DFT results

crystal, symmetry, case, theory, remark, result, experiment
Mo5 V3, P4/mmm, (001)-plane biaxial strain: -1%, DFT (r2SCAN), without LO-TO splitting, maximum zone-center phonon frequency (no LO-TO splitting) 309 cm-1, -
Zr2Cd3, P4/nmm, -, hybrid DFT (HSE06), without LO-TO splitting, maximum zone-center phonon frequency (no LO-TO splitting) 205 cm-1, -
Ir1 Sn2, Fm-3m, -, optB86b-vdW, -, volume per atom 22 Å³/atom, volume = 21.22 Å³/atom (diffraction)
As2 Sn1 Zn1, R3m, -, PET-MAD-S 1.6 (machine-learned potential), -, ΔEf -0.2 eV per atom, As2 Sn1 Zn1 (I-42d): formation enthalpy = -58.6 kJ/mol
As4 Cd2 Ge1 Si1, I-4, -, SOGGA, -, volume per atom 24 Å³/atom, -
Ga1 Ru3, Fm-3m, -, hybrid DFT (HSE06), -, lowest zone-center optical phonon frequency (negative if imaginary) 138.5 cm-1, -
Hf2 N1 Sn1, P6_3/mmc, lattice parameters set to Hf2GeN values, hybrid DFT (HSE06), without LO-TO splitting, maximum zone-center phonon frequency (no LO-TO splitting) 592 cm-1, -
Ta2Li, P21/m, at 20 GPa, DFT (PBEsol), without LO-TO splitting, maximum zone-center phonon frequency (no LO-TO splitting) 558 cm-1, -
Ge2 S7 Sc2, C2/m, -, hybrid DFT (HSE06), -, computed bandgap 1.4 eV, -
C1 La1, I4/mmm, -, optPBE-vdW, -, volume per atom 20 Å³/atom, -
ScAsTe, P4/nmm, -, AM05, -, volume per atom 21 Å³/atom, -
Ga2Te5, I4/m, "+2.25% uniaxial strain along [100], other dimensions held", HSE12, -, computed minimum vertical band gap 1.969 eV; elastic strain energy 1.967 meV per atom; uniaxial stress (tension positive) 0.833 GPa, "Ga2Te5 (I4/m): smallest direct gap = 1.36 eV (film, optical absorption corrected for scattering)"